First-principles data

LaAuAl6 (P4/mmm) by PET-OMAD-S (machine-learned potential) → V/N 19.7 Å³/atom
Ag4Cl2IBr (#82) by PET-OMAD-S (machine-learned potential) → V/N 28.3 Å³/atom
Sr2La6Li3Mg (I4mm) by PET-OMat-S (machine-learned potential) → V/N 34.9 Å³/atom
Cd2ZnS2Te (#44) by DFT-HSE06 → V/N 26.5 Å³/atom
intermetallic FeCo4 (#166) by MEAM (force field) → V/N 11.2 Å³/atom
Be2GeSiAsP3 (#1) by DFT-PBEsol → V/N 17.5 Å³/atom
cubic BaSnO3 (Pm-3m) by rigid-ion Morse (force field) → V/N 14.0 Å³/atom [expt.: volume = 13.87 Å³/atom (diffraction)]
CdHg3Se4 (P-43m) by DFT-r2SCAN → V/N 29.5 Å³/atom